| Compound | Symmetry | Case | Theory | Remark | Result | expt. |
|---|---|---|---|---|---|---|
| monoclinic SiC (silicon carbide) | C2/m | - | r²SCAN | - | volumetric mass density 3.076 g/cm³; average nearest-neighbor distance ⟨d_NN⟩ 1.760 Å; length of lattice vector a 10.14 Å; lattice parameter b 3.095 Å; c 5.589 Å; ∠(a, c) of the conventional cell 99.28 deg | SiC (α, P63mc): density 3.18 g/cm³ (single crystal, whisker) |
| tetragonal Ag3Br2Cl2Li | P4mm | +1% uniaxial strain along [100] | GGA-PBE | - | calculated E_g (direct) 2.399 eV | - |
| rhombohedral MgO4Zn3 | R3m | - | r²SCAN | - | calculated band gap 1.6 eV | Mg0.25Zn0.75O (alloy, wurtzite, P63mc): band gap 3.8 eV (film, 300 K, optical absorption) |
| trigonal CoInNi | P3m1 | - | rSCAN | - | near-Fermi-level density of states (DOS, window half-width ≈ 0.4 eV) 0.844 states/eV per atom; maximum site-projected spin moment 1.872 μB | - |
| orthorhombic C3Si2 | Imma | at 3 GPa | optB86b-vdW | - | calculated band gap 0.0 eV | - |
| monoclinic BiCu2S4Sb | P2_1/m | - | PBE+D3(BJ) | - | E_f -0.3 eV atom⁻¹ | - |
| hexagonal TiSiO4 (titanium orthosilicate) | P-6m2 | - | PET-OMAD-S (machine-learned potential) | - | softest optical mode frequency at q = 0 (negative if unstable) 10.65 cm^-1 | - |
| Si4Ge3C | P-43m | +1% biaxial strain in the (111) plane | LDA+SOC | doubtful | near-Fermi-level density of states (DOS, window half-width ≈ 0.2 eV) 0.062 states/eV per atom | - |
| H2CdO2 | P-3m1 | +1% biaxial strain in the (0001) plane, other dimensions held | PBE+D3(BJ) | - | strain energy per atom 0.850 meV/atom; average in-plane normal stress (+ tensile, − compressive) 1.575 GPa | - |
| orthorhombic BiO6Sr2Ta | Pmm2 | at 6 GPa | vdW-DF2 | - | volume 17 A^3/atom | - |
| BaPbZr2O6 | P4/mmm | - | PBE0@PBE | - | calculated band gap 5.5 eV | - |
| orthorhombic Na2O2Pt | Immm | - | GGA-PBE | - | softest optical mode frequency at q = 0 (negative if unstable) 120.6 cm^-1 | - |
| monoclinic Mo4SSe7 | Cm | at 1 GPa | PBE0@PBE | - | calculated E_g (direct) 2.240 eV | - |
| CdZrO3 | R3c | -1.5% uniaxial strain along [1-100] | HSE06@PBE | - | calculated band gap 4.2 eV | - |
| FeBr3 | P63/mcm | on the lattice of FeCl3 | r²SCAN | - | calculated band gap 0.0 eV | - |
| NaLaPI | P4/mmm | on the lattice of NaLaAsI | PBE+D3 | - | bulk elastic modulus 40 GPa | - |
| trigonal C2SiTi | P3m1 | - | GGA-PBE | - | calculated E_g (direct) 1.218 eV | - |
| cubic ZrS2 (zirconium disulfide) | Fd-3m | - | SevenNet-0 (machine-learned potential) | without LO-TO splitting | highest Γ-point phonon frequency 320 cm^-1 | ZrS2 (P-3m1): highest zone-centre phonon 335 cm⁻¹ (Raman at room temperature) |
| monoclinic Ge3NiPt7Si5 | Pm | +2.4% biaxial strain in the (001) plane, other dimensions held | r²SCAN | - | near-Fermi-level density of states (DOS, window half-width ≈ 0.4 eV) 0.267 states/eV per atom | - |
| monoclinic CdO2Sn | Pm | - | GGA-PBE | - | average distance from the Cd site to its 4 nearest neighbors 2.319 Å | - |
| hexagonal MnSe (manganese selenide) | P6_3/mmc | - | SevenNet-l3i5 (machine-learned potential) | not the ground state | volume 19 A^3/atom | MnSe (P63mc): volume 24.70 Å³/atom (diffraction) |
| tetragonal AgCl8CuSc2 | P-4 | +4.5% biaxial strain in the (110) plane | GGA-PBEsol | - | c 11.07 Å; volumetric mass density 2.608 g/cm³; average nearest-neighbor distance ⟨d_NN⟩ 2.335 Å; shortest Sc–neighbor distance in the first coordination shell 2.343 Å; d_max from Sc to its first coordination shell 2.354 Å; lattice strain perpendicular to the (110) planes -3.910 % | - |
| hexagonal C2SiW | P6_3mc | - | r²SCAN | doubtful: it includes the strain energy of another functional's geometry | E_f 0.2 eV atom⁻¹ | - |
| cubic CeMg | Pm-3m | +0.8% uniaxial strain along [001] | GGA-PBE | - | volume 30 A^3/atom | unstrained CeMg (Pm-3m): volume 29.61 Å³/atom (diffraction) |
| orthorhombic O3PbPd2 | Cmmm | at 4 GPa | r²SCAN | - | volume 14 A^3/atom | - |
| Au2ZnGeS4 | I-42m | on the lattice of Au2ZnSnS4 | PBE0 | - | calculated E_g (direct) 1.043 eV | - |
| FeTe (iron telluride) | - | nanosheet | MS2 | - | maximum site-projected spin moment 1.894 μB | - |
| orthorhombic HfO8Ti2V | Cmmm | -0.8% uniaxial strain along [100] | GGA-PBEsol | - | d_max from O to its first coordination shell 2.060 Å; mean strain normal to the load axis 0.119 % | - |
| orthorhombic GeTiZr | Cmcm | +2.4% biaxial strain in the (001) plane | RPBE | doubtful | D(E_F) 1.381 states/eV per atom | - |
| WSeTe | P-3m1 | - | r2SCAN+rVV10 | doubtful: it includes the strain energy of another functional's geometry | E_f -0.3 eV atom⁻¹ | - |
| hexagonal GeSi | P-6m2 | - | GGA-PBE | - | length of lattice vector a 3.946 Å; c 6.508 Å; volumetric mass density 3.811 g/cm³; average nearest-neighbor distance ⟨d_NN⟩ 2.400 Å | - |
| trigonal Au3Pd4Sn2 | P-3m1 | on the lattice of Au3In4Sn2 | GGA-PBE | - | near-Fermi-level density of states (DOS, window half-width ≈ 0.2 eV) 0.441 states/eV per atom | - |